First-principles data

According to PBE, SiO2 [C2/c] (-1.5% uniaxial strain along [001]) has a maximum first-shell O–neighbour separation r_max of 1.628 Å. According to PET-OMat-S (machine-learned potential), PtCoFe2 [R3m, No. 160] (remark: without LO-TO splitting) has a highest optical phonon frequency at Γ of 262 cm-1. At the PBE level, YGa2Al2N5 [Cm] shows a heat of formation of -0.71 eV/atom. According to PET-OMAD-S (machine-learned potential), In4N3P [P-43m, No. 215] has a volume of 17.7 Å³/atom. In the lab, GaAl3O6 (alloy, R-3c) shows a band gap of 7.88 eV (film, XPS energy-loss onset). According to GW (G0W0 from PBE), GaAl3O6 [R3] (-3% uniaxial strain along [0001]) has a theoretical minimum direct energy gap of 6.938 eV. At the GFN1-xTB (tight binding) level, Al2InP3 [Imm2, No. 44] shows a volume of 23.0 Å³/atom. At the PET-OMat-S (machine-learned potential) level, WLaSrNaO6 [F-43m, No. 216] shows a volume of 15.8 Å³/atom. According to GW (G0W0 from PBE), Sn2BrI3 [P3m1] has a theoretical E_g of 2.49 eV. Experimentally, SrHfO3 (orthorhombic perovskite, Pnma) has a shear modulus of 87.9 GPa (ceramic, 298 K, 91% dense, ultrasonic pulse-echo). Experimentally, SrHfO3 (perovskite, Pnma) has a Young's modulus of 220 GPa (polycrystal, 91% dense). At the LDA level, cubic perovskite strontium hafnium oxide shows a G_VRH of 109.4 GPa, a Hill-averaged Young's modulus of 274.8 GPa, a C11 of 405.2 GPa, a C12 of 79.29 GPa and a C44 of 83.34 GPa. According to MS2, BiSbO3 [R-3, No. 148] has a hole effective mass (harmonic mean over directions) of 1.290 m_0. According to LDA, massicot (plumbous oxide) (started as Pca21) (remark: doubtful: it includes the strain energy of another functional's geometry) has an energy relative to the Pbcm phase of -0.020 meV atom⁻¹. According to GW (G0W0 from PBE), AlBN2 [P3m1, No. 156] has a theoretical minimum direct energy gap of 6.350 eV. According to r2SCAN, ordered Sn1.5Si0.5C [Cm, No. 8] has an average nearest-neighbor distance at the 4-coordinate C site of 1.933 Å. Experiment gives unstrained SnS2 (P-3m1) a smallest direct gap of 2.88 eV (optical measurement). At the HSE06 level, 2H-stannic sulfide [P-3m1, No. 164] (-3.6% biaxial strain in the (0001) plane, other dimensions held) shows a theoretical minimum direct energy gap of 2.771 eV. At the PBE level, TiWS2Te2 [P-6m2, No. 187] (at 6 GPa) shows a magnetic moment per atom of 0.08 Bohr magnetons per atom. In experiments on unstrained Se (P3121), the volume is 27.26 Å³/atom (diffraction). According to PBE+D3(BJ), elemental selenium [P3_121, No. 152] (-1.6% biaxial strain in the (0001) plane) has a volume of 23.9 Å³/atom.